Q: What does GGA-PBEsol give for SnAu₂La [R3̄m]?
A: The density of states within about 0.4 eV of the Fermi energy is 0.408 states/eV per atom.

Q: What does r2SCAN+D3(BJ) give for WVS₃Se [P3m1] (at 2 GPa)?
A: The density of states within about 0.4 eV of the Fermi energy is 0.186 states/eV per atom, the spin polarization ratio near the Fermi energy is -47.94 % and the maximum spin magnetic moment on a single atom is 0.917 Bohr magnetons.

Task: estimate the PBEsol+SOC result for PtMn [P4/mmm] (+1.5% uniaxial strain along [100]) (remark: doubtful: the run may have ended in a false, metastable or unconverged electronic or spin state).
Answer: density of states within about 0.4 eV of the Fermi energy 0.643 states/eV per atom and maximum spin magnetic moment on a single atom 3.459 Bohr magnetons
When unstrained PtMn (P4/mmm) is measured, the ordered moment is 4.3 μB (for Mn, at room temperature).

Task: estimate the r²SCAN result for Sc3Co2Ga [P4/mmm] (spins alternating (100) planes).
Answer: density of states within about 0.4 eV of the Fermi energy 0.441 states/eV per atom and maximum spin magnetic moment on a single atom 1.172 Bohr magnetons

Q: What does r²SCAN give for Ni₇PtCoFe₃ [Pmmm] ((001) biaxial strain, ε = +1%)?
A: The density of states within about 0.4 eV of the Fermi energy is 0.567 states/eV per atom, the spin polarization ratio near the Fermi energy is -50.76 % and the maximum spin magnetic moment on a single atom is 3.146 Bohr magnetons.

Q: What does GGA-PBEsol give for Cu₃AsSeS₃ [Ama2]?
A: The density of states within about 0.4 eV of the Fermi energy is 0.320 states/eV per atom and the energy per atom referenced to the Cm atomic arrangement is 2.744 meV atom⁻¹.

Task: estimate the LAK result for TaTiIr10 [Pmmm].
Answer: density of states within about 0.4 eV of the Fermi energy 0.687 states/eV per atom

Task: estimate the vdW-DF result for Cu₅MgO₆ [P4mm] (at 3 GPa).
Answer: density of states within about 0.4 eV of the Fermi energy 0.410 states/eV per atom